Simulation summary

1T-NbSe<sub>2</sub>, 2D form, layer count 2
functional: PBE+D3(BJ)
work function Φ: 5.00 eV
measured: NbSe2 (P63/mmc): work function = 5.9 eV

NiCu<sub>5</sub> (C2/m), (100) face, t<sub>film</sub> = 12.2 Å
functional: r²SCAN
work function Φ: 4.88 eV

fcc Au, (110) face, t<sub>film</sub> = 13.2 Å
functional: GGA-PBE
work function Φ: 4.97 eV
measured: work function = 5.2 eV (fcc, single crystal, (110) face)

IrNiGe2 (Pmn21), (100) surface, 5.4 Å film
functional: GGA-PBEsol
work function Φ: 4.75 eV

NbCoTe<sub>2</sub>, Ni incorporated on the Co sublattice in a sheet, 1 in every 8 substituted
functional: r²SCAN
work function Φ: 4.52 eV

Ru (Fm-3m), (110) surface, 6.7 Å film
functional: optB86b-vdW
work function Φ: 4.59 eV
measured: Ru (P63/mmc): work function = 4.6 eV (metallic Ru on electrode surface)

SrCu<sub>2</sub>Sb<sub>2</sub> (P4/nmm), (100) face, t<sub>film</sub> = 11.5 Å
functional: PBE+D3(BJ)
work function Φ: 3.90 eV

PtPdSi<sub>2</sub> (Pmn2<sub>1</sub>), (010) face, t<sub>film</sub> = 16.6 Å
functional: LDA
work function Φ: 5.14 eV

TaNbN<sub>2</sub> (Amm2), (100) face, t<sub>film</sub> = 4.4 Å
functional: SCAN
work function Φ: 4.23 eV

GaSe (P6<sub>3</sub>/mmc), (11-20) face, t<sub>film</sub> = 3.8 Å
functional: GGA-PBE
work function Φ: 4.47 eV
measured: GaSe (P-6m2): work function = 5.2 eV (ultraviolet photoemission in ultrahigh vacuum)

ZnGa<sub>2</sub>S<sub>4</sub>, Cu incorporated on the Zn sublattice in a sheet, 1 in every 4 substituted
functional: GGA-PBEsol
work function Φ: 4.81 eV

Li<sub>4</sub>MgHg<sub>2</sub>Ge (R3m), (11-20) face, t<sub>film</sub> = 4.6 Å
functional: r²SCAN+SOC
work function Φ: 3.46 eV

CoNiSi<sub>4</sub> (P4/mmm), (101) face, t<sub>film</sub> = 9.2 Å
functional: LDA
work function Φ: 5.14 eV

rock-salt CdO, (110) face, t<sub>film</sub> = 15.2 Å
functional: GGA-PBE
work function Φ: 4.96 eV

CuTe, sheet
functional: GGA-PBE
work function Φ: 4.57 eV

LiPt, (11-20)-oriented film, thickness ≈ 8 Å, Au substituted for the outermost Li
functional: LDA
work function Φ: 5.14 eV

cubic ZrC, (001) face, t<sub>film</sub> = 14.0 Å
functional: GGA-PBEsol
work function Φ: 4.12 eV
measured: ZrC (Fm-3m): work function = 3.9 eV

CoSi<sub>2</sub>, (111)-oriented film, approximately 9 Å thick
functional: GGA-PBE
work function Φ: 5.14 eV

full-Heusler Co<sub>2</sub>FeAl, (110) face, t<sub>film</sub> = 4.0 Å
functional: GGA-PBE
work function Φ: 4.27 eV

WMo<sub>3</sub> (Cmmm), (010) face, t<sub>film</sub> = 8.9 Å
functional: WC
work function Φ: 4.39 eV

HfWTe<sub>8</sub> (P422), (100) face, t<sub>film</sub> = 19.4 Å
functional: GGA-PBEsol
work function Φ: 4.86 eV

PtSb, (10-10)-oriented film, thickness ≈ 11 Å, Pb substituted for the outermost Sb
functional: r²SCAN
work function Φ: 3.94 eV

AgCuIn<sub>4</sub> (Cmme), (110) face, t<sub>film</sub> = 4.7 Å
functional: GGA-PBEsol
work function Φ: 4.28 eV

Hf<sub>2</sub>Mo<sub>2</sub>CN (Cmmm), (100) face, t<sub>film</sub> = 13.9 Å
functional: GGA-PBE
work function Φ: 3.70 eV

L10 NiPt, (110) face, t<sub>film</sub> = 9.6 Å
functional: GGA-PBE
work function Φ: 5.26 eV

FeNiB2 (Pmn21), (010) surface, 20.8 Å film
functional: GGA-PBE
remark: doubtful
work function Φ: 4.46 eV

BAs, C incorporated on the As sublattice in a sheet, 1 in every 16 substituted
functional: GGA-PBE
remark: doubtful
work function Φ: 5.21 eV

TiNbC<sub>2</sub> (R-3m), (11-20) face, t<sub>film</sub> = 9.3 Å
functional: r²SCAN
work function Φ: 3.86 eV

Ti, (0001) film, about 12 Å thick, with Nb for the outermost Ti
functional: GGA-PBEsol
work function Φ: 3.44 eV

NiAs-type BiNi, (10-10) face, t<sub>film</sub> = 14.2 Å
functional: GGA-PBE
work function Φ: 4.16 eV

TiO, (10-11)-oriented film, thickness ≈ 7 Å, Se substituted for the outermost O
functional: HSE03
remark: doubtful: this k-mesh is coarse for a metal
work function Φ: 4.43 eV

MoC, (10-10)-oriented film, thickness ≈ 10 Å, As substituted for the outermost C
functional: GGA-PBE
work function Φ: 4.89 eV